Calculated properties

With r²SCAN, we obtain for Sr2IrPt3Sn4 (space group P-4m2) a main component V<sub>zz</sub> of the EFG tensor at Ir of -6.50 ×10²¹ V/m² and a (V<sub>xx</sub> − V<sub>yy</sub>)/V<sub>zz</sub> at the Ir site of 0.00. Calculations on tetragonal Pt<sub>5</sub>MnSi (space group P4/mmm, no. 123) with r²SCAN yield a Re ε<sub>r</sub> at 633 nm wavelength of -0.25. With HSE, we obtain for an arsenic–arsenic defect pair (As<sub>C</sub>–As<sub>C</sub>) in diamond (C) (remark: As_C–As_C(-2) is lower with its parts further apart) a magnetic moment (q = -2) of 0 Bohr magnetons. Calculations on Sr4Pt9Al24 (space group P-1) with r²SCAN yield an average Pt Bader charge of -4.47 e and an average Al Bader charge of 1.57 e. Calculations on a fluorine substitutional on oxygen in monoclinic MgSrP<sub>3</sub>O<sub>2</sub>N<sub>5</sub> (space group P2<sub>1</sub>/c, no. 14) (reduced coordinates (0.28, 0.55, 0.45), position 4e) with r2SCAN with HSE06 band edges yield a luminescence band width at room temperature for capture of an electron by the defect with charge 0 of 0.83 eV. With r2SCAN with spin–orbit coupling, we obtain for tetragonal Al<sub>5</sub>AgTe<sub>8</sub> (space group P-42m, no. 111) (remark: The undoped crystal's own electrons and holes change the coefficient by 10 μV/K or more up to 10¹⁸ per cm³ at 900 K, and the second set's often at heavier doping and lower temperature too. Those values hang on the gap, and on giving electrons and holes the same relaxation time. r2SCAN usually makes a gap too narrow. HSE06 gives these bands a gap of 1.63 eV) an intrinsic a-axis conductivity normalised by the relaxation time τ at 600 K of 6.1e-05 ×10¹⁸ per Ω m s and an intrinsic electrical conductivity in the c direction divided by the relaxation time at 600 K of 2.3e-05 ×10¹⁸ per Ω m s. With HSE, we obtain for a nitrogen substitutional on tin in half-Heusler SnNiZr (space group F-43m, no. 216) (remark: further charges may be stable) an ε(+/0) − E<sub>v</sub> of 0.18 eV and an E<sub>c</sub> − ε(+/0) of 0.40 eV. With r²SCAN, we obtain for a random substitutional alloy of Mg<sub>0.75</sub>V<sub>0.25</sub>S (space group Fm-3m, no. 225) a mixing energy per atom (ΔE<sub>mix</sub>) of 5.5 meV atom⁻¹, an interaction parameter Ω of 0.059 eV per shared site and a net spin magnetization of 0.00 μ_B/atom. Calculations on the tetragonal InGaP<sub>2</sub>(001) [zincblende (100)]/chalcopyrite MgGeP<sub>2</sub>(001) heterojunction with r2SCAN+rVV10 with HSE06 band edges (remark: this method missed its lab check) yield a band offset CBM(InGaP<sub>2</sub>) − CBM(MgGeP<sub>2</sub>) of -0.01 eV. With r2SCAN with spin–orbit coupling, we obtain for monoclinic Ag<sub>2</sub>SiSe<sub>3</sub> (space group P2<sub>1</sub>/c, no. 14) (remark: The undoped crystal's own electrons and holes change the coefficient by 10 μV/K or more up to 10¹⁸ per cm³ at 900 K, and the second set's often at heavier doping and lower temperature too. Those values hang on the gap, and on giving electrons and holes the same relaxation time. r2SCAN usually makes a gap too narrow. HSE06 gives these bands a gap of 1.68 eV) a largest principal value of the undoped σ/τ tensor at 600 K of 0.00013 ×10¹⁸ per Ω m s, a σ<sub>2</sub>/τ (undoped, 600 K) of 0.00011 ×10¹⁸ per Ω m s and a lowest principal conductivity over scattering time at 600 K without doping of 0.00011 ×10¹⁸ per Ω m s. Calculations on tetragonal GeO<sub>2</sub> (space group I-4m2, no. 119) (300 K) with r²SCAN yield a lattice thermal conductivity κ<sub>L</sub> in the a direction of 6.5 W m-1 K-1, a κ<sub>L</sub> along b of 6.5 W m-1 K-1 and a κ<sub>lat</sub> (c axis) of 16 W m-1 K-1. Experiment gives GeO2 (P42/mnm) a thermal conductivity of 52.9 W/(m K) (film, 1100 nm, along c, 300 K, time-domain thermoreflectance). Calculations on a chlorine substitutional on oxygen in monoclinic Ti<sub>4</sub>Lu<sub>2</sub>O<sub>11</sub> (space group C2/c, no. 15) (Wyckoff site 8f, x = 0.22, y = 0.15, z = 0.79, optimal growth conditions for forming this defect) with r2SCAN with HSE06 band edges (remark: further charges may be stable) yield a defect formation enthalpy with the Fermi energy at midgap of 0.27 eV. Calculations on the cubic Li<sub>2</sub>Se(111)/rhombohedral Bi<sub>2</sub>Te<sub>3</sub>(0001) heterojunction with r2SCAN+rVV10 with HSE06 band edges yield a band offset VBM(Li<sub>2</sub>Se) − VBM(Bi<sub>2</sub>Te<sub>3</sub>) of -0.03 eV and a band offset CBM(Li<sub>2</sub>Se) − CBM(Bi<sub>2</sub>Te<sub>3</sub>) of 3.56 eV. With r2SCAN with spin–orbit coupling, we obtain for orthorhombic SnCd<sub>2</sub>O<sub>4</sub> (space group Pbam, no. 55) (remark: The undoped crystal's own electrons and holes change the coefficient by 10 μV/K or more up to 10¹⁸ per cm³ at 900 K, and the second set's often at heavier doping and lower temperature too. Those values hang on the gap, and on giving electrons and holes the same relaxation time. r2SCAN usually makes a gap too narrow. HSE06 gives these bands a gap of 2.05 eV) an intrinsic a-axis conductivity normalised by the relaxation time τ at 600 K of 0.00025 ×10¹⁸ per Ω m s, an undoped conductivity σ along lattice vector b divided by scattering time τ at 600 K of 0.00025 ×10¹⁸ per Ω m s and an intrinsic electrical conductivity in the c direction divided by the relaxation time at 600 K of 0.00025 ×10¹⁸ per Ω m s. Calculations on Au-197 Mossbauer data on hexagonal InAuCa (space group P6<sub>3</sub>/mmc, no. 194) with r²SCAN yield a nuclear quadrupole splitting of Au of 3.50 mm/s, a main component V<sub>zz</sub> of the EFG tensor at Au of 33.0 ×10²¹ V/m² and a (V<sub>xx</sub> − V<sub>yy</sub>)/V<sub>zz</sub> at the Au site of 0.00. With r²SCAN, we obtain for orthorhombic Ir<sub>2</sub>CoCr (space group Cmcm, no. 63) a main component V<sub>zz</sub> of the EFG tensor at Ir of 7.91 ×10²¹ V/m², a (V<sub>xx</sub> − V<sub>yy</sub>)/V<sub>zz</sub> at the Ir site of 0.67, a magnitude of e²qQ/h at the Ir site of 156 MHz and a highest Ir NQR frequency of 83.7 MHz. Calculations on monolayer PbI<sub>2</sub> stacked on monolayer HfS<sub>2</sub> with HSE06 with a spin-orbit shift yield a calculated band gap E<sub>g</sub> of HfS<sub>2</sub> of 2.007 eV and a calculated band gap E<sub>g</sub> of PbI<sub>2</sub> of 2.450 eV. With r2SCAN with HSE06 band edges, we obtain for a niobium antisite on the silver site in orthorhombic Nb<sub>3</sub>AgO<sub>8</sub> (space group Ibam, no. 72) (chemical potential limit: equilibrium with host decomposition phases) (remark: further charges may be stable) an E<sub>f</sub>(q = +4, E<sub>F</sub> = E<sub>VBM</sub>) of -3.61 eV and an E<sub>f</sub>(q = +3, E<sub>F</sub> = E<sub>VBM</sub>) of -1.25 eV. With r²SCAN, we obtain for La3IrGa3 (space group C2/m) a main component V<sub>zz</sub> of the EFG tensor at Ir of 22.3 ×10²¹ V/m², a (V<sub>xx</sub> − V<sub>yy</sub>)/V<sub>zz</sub> at the Ir site of 0.41, a magnitude of e²qQ/h at the Ir site of 440 MHz and a highest Ir NQR frequency of 226 MHz. With HSE, we obtain for a tin–vacancy defect pair (Sn<sub>Ga</sub>–Vac<sub>O</sub>) in monoclinic Ga<sub>2</sub>O<sub>3</sub> (remark: Sn_Ga–v_O(+3) is lower with its parts further apart) a pair binding energy (energy released on pairing) for (Sn<sub>Ga</sub>-Vac<sub>O</sub>)<sup>3+</sup> formed from Sn<sub>Ga</sub><sup>+</sup> + Vac<sub>O</sub><sup>2+</sup> of -1.22 eV. Calculations on the 197Au Mössbauer spectrum of AuSn (space group Fddd) with r²SCAN yield a nuclear quadrupole splitting of Au of 1.15 mm/s, a main component V<sub>zz</sub> of the EFG tensor at Au of 10.8 ×10²¹ V/m² and a (V<sub>xx</sub> − V<sub>yy</sub>)/V<sub>zz</sub> at the Au site of 0.17. With r²SCAN, we obtain for tetragonal Pt<sub>4</sub>PdBa<sub>2</sub>Ge<sub>3</sub> (space group P-4m2, no. 115) a main component V<sub>zz</sub> of the EFG tensor at Pd of -0.27 ×10²¹ V/m². With r²SCAN, we obtain for CsFeP2S7 (space group C2) a lowest spin-wave speed c<sub>min</sub> of 0.56 km/s. Calculations on Pna21 MgSiN2(010) on Fd-3m C(110) with r2SCAN+rVV10 with HSE06 band edges (remark: this method missed its lab check) yield a band offset VBM(MgSiN<sub>2</sub>) − VBM(C) of -1.18 eV and a band offset CBM(MgSiN<sub>2</sub>) − CBM(C) of -0.89 eV. With r²SCAN, we obtain for CaH2P2O7 (space group C2/c) (at 600 K) a four-phonon scattering as a percentage of all scattering of heat-carrying phonons of 15 and a percentage contribution of tunneling to thermal conductivity of 31. With r2SCAN with HSE06 band edges, we obtain for C on O's site in rhombohedral YOF (space group R-3m) (in the growth that favours it most) (remark: further charges may be stable) an E<sub>f</sub>(q = +1, E<sub>F</sub> = E<sub>VBM</sub>) of 0.46 eV. With r2SCAN with spin–orbit coupling, we obtain for rhombohedral ZnNi<sub>16</sub>La<sub>2</sub> (space group R3m, no. 160) a magnetocrystalline anisotropy constant of 1.14 MJ/m³, a MAE of 0.11 meV per magnetic atom, an anisotropy field B<sub>a</sub> of 8.5 T, a magnetic hardness parameter of 3.55 and an upper limit of the energy product of 23 kJ/m³. Calculations on tetragonal Pd<sub>9</sub>Mn<sub>2</sub>Te (space group P4/mmm, no. 123) with r2SCAN with spin–orbit coupling yield a Mn orbital magnetic moment (spin quantization axis along c) of 0.012 Bohr magnetons, a Te orbital magnetic moment (spin quantization axis along c) of 0.002 Bohr magnetons, a m<sub>L</sub>(Mn) with spins along the a direction of 0.013 Bohr magnetons and a m<sub>L</sub>(Te) with spins along the a direction of 0.002 Bohr magnetons. Calculations on YRh<sub>5</sub> on an AlGaN<sub>2</sub>(0001) substrate with r²SCAN yield an energy per unit interface area of 0.04 J m⁻². With r²SCAN, we obtain for orthorhombic InMgBa<sub>2</sub> (space group Cmcm, no. 63) a magnitude of e²qQ/h at the Mg site of 8.19 MHz, a highest Mg NQR frequency of 2.31 MHz, a main component V<sub>zz</sub> of the EFG tensor at In of 3.69 ×10²¹ V/m², a (V<sub>xx</sub> − V<sub>yy</sub>)/V<sub>zz</sub> at the In site of 0.57, a magnitude of e²qQ/h at the In site of 68.8 MHz and a highest In NQR frequency of 11.2 MHz. With r²SCAN, we obtain for orthorhombic AlZn<sub>2</sub>Ca<sub>8</sub> (space group Immm, no. 71) a bulk modulus divided by modulus of rigidity of 1.86. With r2SCAN+rVV10, we obtain for tetragonal IrK<sub>2</sub>Br<sub>2</sub>Cl<sub>4</sub> (space group I4/mmm, no. 139) an Ir spin moment magnitude (with SOC) of 0.12 Bohr magnetons and a total spin moment (SOC included) of 0.26 μB per formula unit.